Simulation summary

Task: estimate the PBEsol result for triclinic ordered KSnSe2.5S0.5 (P1) (remark: doubtful).
Answer: low-frequency dielectric constant 13

Task: estimate the r2SCAN result for In6WO12 (R-3) (+1.5% biaxial strain in the (0001) plane).
Answer: low-frequency dielectric constant 43

Task: estimate the PBEsol result for rhombohedral ordered K2Se0.5Te0.5 (R-3m).
Answer: low-frequency dielectric constant 6

Task: estimate the PBEsol result for orthorhombic rubidium cadmium oxide (Rb2CdO2) (Ibam) (same cell size and shape as Rb2ZnO2).
Answer: low-frequency dielectric constant 11

Q: What does PBEsol give for monoclinic Mg3Te2S (Cc)?
A: The low-frequency dielectric constant is 8.

Task: estimate the PBEsol result for tetragonal ordered AlAs0.8Sb0.2 (I-4m2) (remark: doubtful).
Answer: low-frequency dielectric constant 12

Task: estimate the r2SCAN result for monoclinic Al4SiO8 (C2/m).
Answer: low-frequency dielectric constant 8

Q: What does r2SCAN give for m-NbLaO4 (+1% (010) biaxial strain)?
A: The low-frequency dielectric constant is 23.
In experiments on unstrained NbLaO4 (C2/c), the static permittivity is 19.3 (ceramic, microwave frequency).

Q: What does PBEsol give for rhombohedral potassium tin bromide (KSnBr3) (R3c) (remark: doubtful)?
A: The low-frequency dielectric constant is 45.

Task: estimate the r2SCAN result for trigonal silver cesium gallium fluoride (AgCs2GaF6) (P-3m1).
Answer: low-frequency dielectric constant 6

Q: What does PBEsol give for 27R-SiC (R3m) (-2% uniaxial strain along [0001])?
A: The low-frequency dielectric constant is 11.
In the lab, unstrained SiC (α, P63mc) shows a static permittivity of 9.7 (298 K).

Q: What does PBEsol give for GaS (Pnnm) (+2% uniaxial strain along [100])?
A: The low-frequency dielectric constant is 11.
Experimentally, unstrained GaS (P63/mmc) has a static permittivity of 8.63 (average over crystal directions).

Task: estimate the PBEsol result for triclinic TlHHfF6 (P1).
Answer: low-frequency dielectric constant 10

Q: What does r2SCAN give for tetragonal strontium gallium thallium sulfide (SrGaTlS4) (P4/nbm)?
A: The low-frequency dielectric constant is 14.

Task: estimate the r2SCAN result for monoclinic AlZn2AgSeS3 (Cm).
Answer: low-frequency dielectric constant 9

Q: What does r2SCAN give for K2SrSnS4 (I-42m) (-4.5% biaxial strain in the (001) plane, other dimensions held)?
A: The low-frequency dielectric constant is 9.

Task: estimate the r2SCAN result for monoclinic potassium cadmium tin sulfide (K2CdSnS4) (C2).
Answer: low-frequency dielectric constant 9

Q: What does PBEsol give for ZnHfO3 (R3c)?
A: The low-frequency dielectric constant is 30.

Task: estimate the r2SCAN result for hexagonal Ca2NI (P63/mmc) (under 0.5 GPa).
Answer: low-frequency dielectric constant 13

Q: What does PBEsol give for rhombohedral TeO3 (R-3c) (-1.5% (11-20) biaxial strain)?
A: The low-frequency dielectric constant is 14.

Q: What does r2SCAN give for Zn2P2O7 (C2/c)?
A: The low-frequency dielectric constant is 8.
As measured, it has a static permittivity of 7.5 (α, ceramic, microwave frequency, sintered at 875 C).

Q: What does PBEsol give for K2NiF4-type ZnRb2F4?
A: The low-frequency dielectric constant is 8.

Task: estimate the r2SCAN result for monoclinic rubidium gold silver telluride (Rb2AuAgTe2) (C2/m) (same cell size and shape as Rb2AuAgSe2).
Answer: low-frequency dielectric constant 7

Task: estimate the r2SCAN+D3(BJ) result for SrO (P63/mmc).
Answer: low-frequency dielectric constant 13
When SrO (phase not stated) is measured, the static permittivity is 13.3 (ceramic, at 1 MHz).